Within MACE-MPA-0 (machine-learned potential), cubic MnFeAl2 (Fm-3m) is found to have a Hill shear modulus of 52.40 GPa, an isotropic Young's modulus in the Voigt–Reuss–Hill (VRH) scheme of 134.8 GPa, a C11 of 129.1 GPa, a C12 of 92.74 GPa, a C44 of 102.7 GPa and an isotropic Poisson ratio (VRH) of 0.286.

Within DFT (PBEsol), Ca2Nb2O7 (C2/m) is found to have a Hill shear modulus of 29.80 GPa, an isotropic Young's modulus in the Voigt–Reuss–Hill (VRH) scheme of 80.64 GPa, an isotropic Poisson ratio (VRH) of 0.353, a polycrystalline longitudinal elastic wave velocity vl of 6.031 km s⁻¹ and a speed of sound (shear waves, polycrystal) of 2.873 km s⁻¹.

cubic In6AlGaPtO8 (F-43m) was studied in HSE06 hybrid DFT, where its Hill shear modulus equals 62.79 GPa, its isotropic Young's modulus in the Voigt–Reuss–Hill (VRH) scheme equals 164.8 GPa, its E_mix (ref. In6Ga2PtO8 and In6Al2PtO8, both Fm-3m) equals -0.212 meV/atom, its isotropic Poisson ratio (VRH) equals 0.312, its polycrystalline longitudinal elastic wave velocity vl equals 5.572 km s⁻¹ and its speed of sound (shear waves, polycrystal) equals 2.911 km s⁻¹.

tetragonal CdCoOS (P4/nmm) was studied in CHGNet 0.3.0 (machine-learned potential), where its Hill shear modulus equals 13.91 GPa, its isotropic Young's modulus in the Voigt–Reuss–Hill (VRH) scheme equals 37.69 GPa, its C11 equals 78.51 GPa, its C12 equals 63.50 GPa, its C13 equals 21.80 GPa and its C33 equals 50.11 GPa.

monoclinic Na2AgI3 (C2/m) was studied in r2SCAN meta-GGA, where its Hill shear modulus equals 10.03 GPa, its isotropic Young's modulus in the Voigt–Reuss–Hill (VRH) scheme equals 26.18 GPa, its isotropic Poisson ratio (VRH) equals 0.304, its polycrystalline longitudinal elastic wave velocity vl equals 2.778 km s⁻¹, its speed of sound (shear waves, polycrystal) equals 1.473 km s⁻¹ and its Debye temperature derived from elastic moduli equals 154.4 K.

Ti3TaW4 (Cmm2) was studied in MACE-MPA-0 (machine-learned potential), where its Hill shear modulus equals 60.59 GPa, its isotropic Young's modulus in the Voigt–Reuss–Hill (VRH) scheme equals 164.0 GPa, its isotropic Poisson ratio (VRH) equals 0.353, its polycrystalline longitudinal elastic wave velocity vl equals 4.468 km s⁻¹, its speed of sound (shear waves, polycrystal) equals 2.127 km s⁻¹ and its Debye temperature derived from elastic moduli equals 280.2 K.

Within PET-OMat-S (machine-learned potential), tetragonal Mg3HfPd4 (P4/mmm) is found to have a Hill shear modulus of 20.68 GPa, an isotropic Young's modulus in the Voigt–Reuss–Hill (VRH) scheme of 57.79 GPa, a C11 of 97.47 GPa, a C12 of 91.07 GPa, a C13 of 90.88 GPa and a C33 of 101.9 GPa.

Within MACE-MPA-0 (machine-learned potential), trigonal LaCu2InO4 (P-3m1) is found to have a Hill shear modulus of 27.22 GPa, an isotropic Young's modulus in the Voigt–Reuss–Hill (VRH) scheme of 75.21 GPa, a C11 of 139.4 GPa, a C12 of 74.62 GPa, a C13 of 82.33 GPa and a C33 of 217.2 GPa.

Within MEAM (force field), L12 Pd3Cu is found to have a Hill shear modulus of 50.38 GPa, an isotropic Young's modulus in the Voigt–Reuss–Hill (VRH) scheme of 138.6 GPa, a C11 of 224.2 GPa, a C12 of 165.2 GPa, a C44 of 72.15 GPa and an isotropic Poisson ratio (VRH) of 0.375.

orthorhombic CuC2N3 (copper(I) dicyanamide) (Cmcm) was studied in MACE-MPA-0+D3(BJ) (machine-learned potential), where its Hill shear modulus equals 13.35 GPa, its isotropic Young's modulus in the Voigt–Reuss–Hill (VRH) scheme equals 35.23 GPa and its isotropic Poisson ratio (VRH) equals 0.320.

Within PET-OMat-S (machine-learned potential), Ba2Mg4SbAsBi2 (Cm) is found to have a Hill shear modulus of 22.07 GPa, an isotropic Young's modulus in the Voigt–Reuss–Hill (VRH) scheme of 55.11 GPa, a maximum zone-centre phonon frequency ω_max of the modelled cell of 253.2 1/cm, an E_mix (ref. BaMg2SbBi and BaMg2AsBi, both P3m1) of 2.776 meV/atom, an isotropic Poisson ratio (VRH) of 0.248 and a polycrystalline longitudinal elastic wave velocity vl of 3.627 km s⁻¹.

wakefieldite (yttrium vanadate) was studied in r2SCAN meta-GGA, where its Hill shear modulus equals 53.34 GPa, its isotropic Young's modulus in the Voigt–Reuss–Hill (VRH) scheme equals 142.1 GPa, its C11 equals 254.7 GPa, its C12 equals 50.66 GPa, its C13 equals 88.79 GPa and its C33 equals 318.9 GPa. As measured, it has a Young's modulus of 133 GPa, a C11 of 244.5 GPa (zircon, 300 K, ultrasonic), a C12 of 48.9 GPa, a C13 of 81.2 GPa and a C33 of 313.7 GPa (zircon, 300 K, ultrasonic).

rhombohedral La2PtAl6Si4 (R-3m) was studied in PET-OMat-S (machine-learned potential), where its Hill shear modulus equals 35.40 GPa, its isotropic Young's modulus in the Voigt–Reuss–Hill (VRH) scheme equals 92.82 GPa, its C11 equals 135.5 GPa, its C12 equals 61.90 GPa, its C13 equals 51.90 GPa and its C33 equals 134.2 GPa.

Within SevenNet-0 (machine-learned potential), monoclinic Be2Ge2PAs3 (C2) is found to have a Hill shear modulus of 23.93 GPa, an isotropic Young's modulus in the Voigt–Reuss–Hill (VRH) scheme of 64.05 GPa and an isotropic Poisson ratio (VRH) of 0.338.

orthorhombic Nb6Mo5Al (Immm) was studied in PET-MAD-S 1.6 (machine-learned potential), where its Hill shear modulus equals 73.55 GPa, its isotropic Young's modulus in the Voigt–Reuss–Hill (VRH) scheme equals 190.7 GPa, its isotropic Poisson ratio (VRH) equals 0.296, its polycrystalline longitudinal elastic wave velocity vl equals 5.391 km s⁻¹, its speed of sound (shear waves, polycrystal) equals 2.900 km s⁻¹ and its Debye temperature derived from elastic moduli equals 376.1 K.

rhombohedral SnGe8C (R3m) was studied in PET-MAD-S 1.6 (machine-learned potential), where its Hill shear modulus equals 38.15 GPa, its isotropic Young's modulus in the Voigt–Reuss–Hill (VRH) scheme equals 96.23 GPa, its C11 equals 115.2 GPa, its C12 equals 42.72 GPa, its C13 equals 35.25 GPa and its C33 equals 150.3 GPa.

Within EAM (force field), orthorhombic CoAg2Ni6Cu6 (Fmm2) is found to have a Hill shear modulus of 43.66 GPa, an isotropic Young's modulus in the Voigt–Reuss–Hill (VRH) scheme of 117.4 GPa, a maximum zone-centre phonon frequency ω_max of the modelled cell of 274.5 1/cm, an E_mix (ref. CoNi2Cu2 and AgNi2Cu2, both I4mm) of 19.68 meV/atom, an isotropic Poisson ratio (VRH) of 0.344 and a polycrystalline longitudinal elastic wave velocity vl of 4.503 km s⁻¹.

Within MACE-MPA-0 (machine-learned potential), rhombohedral Ta8CoNi3Al12 (R-3m) is found to have a Hill shear modulus of 110.0 GPa, an isotropic Young's modulus in the Voigt–Reuss–Hill (VRH) scheme of 275.8 GPa, a C11 of 333.7 GPa, a C12 of 114.5 GPa, a C13 of 108.6 GPa and a C33 of 347.1 GPa.

Within MACE-MPA-0 (machine-learned potential), GaBiO4 (Cmmm) is found to have a Hill shear modulus of 66.39 GPa, an isotropic Young's modulus in the Voigt–Reuss–Hill (VRH) scheme of 173.6 GPa, an isotropic Poisson ratio (VRH) of 0.307, a polycrystalline longitudinal elastic wave velocity vl of 5.594 km s⁻¹, a speed of sound (shear waves, polycrystal) of 2.950 km s⁻¹ and a Debye temperature derived from elastic moduli of 423.9 K.

Within DFT (PBEsol), Ga2SeSTe (Cc) is found to have a Hill shear modulus of 18.15 GPa, an isotropic Young's modulus in the Voigt–Reuss–Hill (VRH) scheme of 44.11 GPa, a maximum zone-centre phonon frequency ω_max of the modelled cell of 351.2 1/cm, an E_mix (ref. Ga2Se2Te and Ga2S2Te, both I41md) of -0.099 meV/atom, an isotropic Poisson ratio (VRH) of 0.215 and a polycrystalline longitudinal elastic wave velocity vl of 3.254 km s⁻¹.

Within MACE-MPA-0 (machine-learned potential), ZrPt7Si2 (I4/mmm) is found to have a Hill shear modulus of 73.22 GPa, an isotropic Young's modulus in the Voigt–Reuss–Hill (VRH) scheme of 197.3 GPa, a C11 of 299.8 GPa, a C12 of 185.1 GPa, a C13 of 159.9 GPa and a C33 of 325.6 GPa.

Within SevenNet-0 (machine-learned potential), rhombohedral CaCu2Al (R3m) is found to have a Hill shear modulus of 23.05 GPa, an isotropic Young's modulus in the Voigt–Reuss–Hill (VRH) scheme of 60.75 GPa, a C11 of 106.9 GPa, a C12 of 48.89 GPa, a C13 of 26.70 GPa and a C33 of 88.87 GPa.

Within SevenNet-l3i5 (machine-learned potential), orthorhombic Sc6MnGa5 (Immm) is found to have a Hill shear modulus of 15.10 GPa, an isotropic Young's modulus in the Voigt–Reuss–Hill (VRH) scheme of 42.25 GPa, an isotropic Poisson ratio (VRH) of 0.399, a polycrystalline longitudinal elastic wave velocity vl of 4.238 km s⁻¹, a speed of sound (shear waves, polycrystal) of 1.737 km s⁻¹ and a Debye temperature derived from elastic moduli of 220.8 K.

trigonal BaCa2Br6 (P-31m) was studied in DFT (PBEsol), where its Hill shear modulus equals 7.09 GPa, its isotropic Young's modulus in the Voigt–Reuss–Hill (VRH) scheme equals 19.15 GPa, its C11 equals 33.27 GPa, its C12 equals 19.60 GPa and its C13 equals 17.19 GPa.